Y2Ag2Cd [I4/mmm] | DFT (PBE) | volumetric mass density: 7.14 g/cm^3 | ΔE vs. competing phases: 1 meV/atom | atomisation energy per atom: 3.19 eV per atom | electronic DOS g(E_F): 0.53 per eV per atom
Ca2Cd3 [P4/mbm] | DFT (PBE) | V/N: 28.4 Å³ per atom
MgAl2 [I4/mmm] | r2SCAN, from the optical spectrum | plasma frequency ω_p of the free electrons: 9.98 eV
Ba2PdPt [Pmma] | phonons alone in PBEsol, at 300 K | 300 K mean free path of conduction electrons: 18.3 nm
o'-P2O5 | r2SCAN, of the electrons alone, at long wavelengths | real part of the refractive index: 1.605 | optical birefringence: 0.027; vs observed: refractive index 1.529 (orthorhombic, form of density 3.05 g/cm3); P2O5 (tetragonal): size of the birefringence 0.025
InTaSe2 [P63/mmc] | r2SCAN+rVV10 | V/N: 23.4 Å³ per atom
HBO2 [R-3m] | DFT (r2SCAN) | V/N: 5.5 Å³ per atom; vs observed: HBO2 (P21/c): volume 8.79 Å³/atom (183 K, diffraction)
NaAlSiS4 [I-4] | DFT (PBEsol) | max. longitudinal piezoelectric e coefficient: 0.42 C/m2 | maximum longitudinal piezoelectric strain coefficient d: 17.8 pC/N | peak longitudinal piezo voltage constant g: 211.4 mV m/N | largest shear piezoelectric strain coefficient in any orientation: 72.7 pC/N | hydrostatic piezoelectric coefficient d_h: 0.0 pC/N | largest squared coupling factor for thickness-extensional (TE) vibration of a plate: 5.2 %
LiGaAs2O7 [C2] | hybrid DFT (HSE06) | calculated direct gap E_g^dir: 5.17 eV | volumetric mass density: 4.50 g/cm^3 | ΔE vs. competing phases: 12 meV/atom; vs observed: LiGaAs2O7 (monoclinic): density 4.543 g/cm³ (X-ray density from lattice parameters)
ordered W0.5Mo0.5Se2 [R3m] | HSE06+D3 | V/N: 19.8 Å³ per atom
anti-Ruddlesden-Popper Ba4Bi2O | r2SCAN+rVV10 | E_form: -1.73 eV per atom
GaAsCl8 [P-4] | r2SCAN+D4 | V/N: 27.7 Å³ per atom
Nb4FeSi [P4/mcc] | DFT (r2SCAN) | V/N: 16.2 Å³ per atom
CaMgTi2O6 [R3], wavelength: 1064 | at 1064 nm, r2SCAN carried to HSE06's gap by Miller's rule | maximum phase-matched effective nonlinear coefficient at 1064 nm: 4.47 pm/V | phase-matched second-harmonic figure of merit d_eff²/n³ at a fundamental wavelength of 1064 nm: 2.09 pm²/V² | Kurtz–Perry effective NLO coefficient d_KP at a fundamental wavelength of 1064 nm: 8.67 pm/V | d_max at 1064 nm for E(2ω) ∥ E(ω): 16.00 pm/V
Be2PtSe3 [P-3m1] | DFT (r2SCAN) (remark: the magnetic order is undecided) | magnetic moment per atom: 0.06 Bohr magnetons per atom
Li2SrBi2 [P4/nmm] | r2SCAN+rVV10 | magnetic moment per atom: 0.00 Bohr magnetons per atom
NiAs-type VP [P63/mmc] | r2SCAN+rVV10 | magnetic moment per atom: 0.00 Bohr magnetons per atom
Na3TcO2N2 [C2] | r2SCAN+rVV10 | E_form: -1.08 eV per atom
Pt2NiGe [I4/mcm] | DFT (r2SCAN) | E_form: -0.28 eV per atom
Sr2BiSbO6 [R-3] | DD-r2SCANH with spin-orbit coupling | calculated electronic band gap: 3.81 eV
CaPbBr4 [Pnc2] | rev-vdW-DF2 | calculated electronic band gap: 3.01 eV
KAg3O2 [Ima2] | DFT (r2SCAN) | E_form: -0.51 eV per atom
V2B3 [Cmcm] | DFT (r2SCAN) | V/N: 8.2 Å³ per atom; vs observed: volume 8.41 Å³/atom (diffraction)
RbBaIrH6 [F-43m] | DFT (r2SCAN) | magnetic moment per atom: 0.00 Bohr magnetons per atom
β-GaS | hybrid DFT (HSE06) | E_form: -0.76 eV per atom; vs observed: formation enthalpy -196 kJ/mol
Rb2TiSe3 [Cmcm] | hybrid DFT (HSE06) | calculated electronic band gap: 1.67 eV
Nd2ReOs3B4 [C2] | DFT (r2SCAN) | V/N: 15.2 Å³ per atom
TiBH [Cmcm] | DFT (r2SCAN) | calculated electronic band gap: 0.00 eV
LiZr2S4 [Fd-3m] | DFT (r2SCAN) | calculated electronic band gap: 0.00 eV
CsSCN [Pnma] | r2SCAN+rVV10 | calculated direct gap E_g^dir: 4.66 eV
RbKNa2Te4 [P-6m2] | hybrid DFT (HSE06) | calculated direct gap E_g^dir: 0.82 eV
RbSbSe2 [C2/c] | DFT (r2SCAN) | ε_∞: 5.59